{"formula": "Ni₂MnNbO₆", "sg": "P1", "xc": "DFT (r2SCAN)", "net spin moment [μB per atom]": 0.00}
{"formula": "α-NaFeO2", "sg": "R-3m", "xc": "r²SCAN+U", "net spin moment [μB per atom]": 0.00, "lab value": "saturation moment per atom 1.25 μB (in a saturating field, pulsed-field magnetization to 25 T)"}
{"formula": "Ti₄MoSi₂B", "sg": "Fmmm", "xc": "DFT (r2SCAN)", "net spin moment [μB per atom]": 0.07}
{"formula": "Li4Pt2PbSi", "sg": "I-42d", "xc": "DFT (r2SCAN)", "net spin moment [μB per atom]": 0.00}
{"formula": "CaBiO₃", "sg": "R3", "xc": "r²SCANh", "net spin moment [μB per atom]": 0.00}
{"formula": "PH₃", "sg": "Pnma", "xc": "r²SCAN+D4", "net spin moment [μB per atom]": 0.00}
{"formula": "Na₂Fe₃F₈", "sg": "R3m", "xc": "DFT (PBE)", "net spin moment [μB per atom]": 0.00}
{"formula": "Mg₁₂Ni₂Pb₃", "sg": "I4/mmm", "xc": "DFT (r2SCAN)", "net spin moment [μB per atom]": 0.00}
{"formula": "K₃AgI₄", "sg": "P4̄2₁c", "xc": "r²SCAN+rVV10", "net spin moment [μB per atom]": 0.00}
{"formula": "RbKLi₂Cl₄", "sg": "I4̄", "xc": "r²SCAN+rVV10", "net spin moment [μB per atom]": 0.00}
{"formula": "CaPdF₆", "sg": "R3̄", "xc": "DFT (r2SCAN)", "net spin moment [μB per atom]": 0.00}
{"formula": "Na₂MoSiF₆", "sg": "Fm3̄m", "xc": "r²SCAN+U", "net spin moment [μB per atom]": 0.00}
{"formula": "Au₃In₂Sn₄", "sg": "P3m1", "xc": "DFT (r2SCAN)", "net spin moment [μB per atom]": 0.00}
{"formula": "1:2 ordered perovskite Ba₃CaTa₂O₉", "xc": "DFT (r2SCAN)", "net spin moment [μB per atom]": 0.00}
{"formula": "YCuTe₂", "sg": "P3m1", "xc": "DFT (PBE)", "net spin moment [μB per atom]": 0.00}
{"formula": "FeO", "sg": "C2/m", "xc": "r²SCAN+U", "net spin moment [μB per atom]": 0.00}
{"formula": "ordered Rb₀.₅Li₀.₅F", "sg": "C2/c", "xc": "r²SCAN0", "net spin moment [μB per atom]": 0.00}
{"formula": "MgZr2I6", "sg": "P-3m1", "xc": "r²SCAN+rVV10", "net spin moment [μB per atom]": 0.00}
{"formula": "CaMnAs2", "sg": "P21/m", "xc": "DFT (PBE)", "net spin moment [μB per atom]": 0.00}
{"formula": "FeInI₄Br", "sg": "P1", "xc": "r²SCAN+U+rVV10", "net spin moment [μB per atom]": 0.00}
{"formula": "Li6TeS2", "sg": "I4/mmm", "xc": "HSEsol", "net spin moment [μB per atom]": 0.00}
{"formula": "Rb₂CuHgCl₆", "sg": "C2/c", "xc": "r²SCAN+rVV10", "net spin moment [μB per atom]": 0.00}
{"formula": "RbAg₂VS₄", "sg": "I4̄2m", "xc": "DFT (PBE)", "net spin moment [μB per atom]": 0.00}
{"formula": "Nb₄O₅I₁₀", "sg": "C2", "xc": "HSE06+D3", "net spin moment [μB per atom]": 0.00}
{"formula": "MnOF", "sg": "P4₁2₁2", "xc": "DFT (PBE)", "net spin moment [μB per atom]": 0.00}
{"formula": "Mg₂BeP₂", "sg": "I4̄2d", "xc": "hybrid DFT (HSE06)", "net spin moment [μB per atom]": 0.00}
{"formula": "Ba₂Cu(PO₄)₂", "sg": "C2/m", "xc": "DFT (r2SCAN)", "net spin moment [μB per atom]": 0.00}
{"formula": "TaWB8", "sg": "P-6m2", "xc": "DFT (r2SCAN)", "net spin moment [μB per atom]": 0.00}
{"formula": "CrTi₃O₈", "sg": "Cmmm", "xc": "DFT (r2SCAN)", "remark": "the magnetic order is undecided", "net spin moment [μB per atom]": 0.00}
{"formula": "ZrTi₂N", "sg": "Cmmm", "xc": "DFT (r2SCAN)", "net spin moment [μB per atom]": 0.00}
{"formula": "CsRbPbSn", "sg": "C2/c", "xc": "DFT (r2SCAN)", "net spin moment [μB per atom]": 0.00}
{"formula": "CsB₂F₇", "sg": "C2", "xc": "DFT (PBE)", "net spin moment [μB per atom]": 0.00}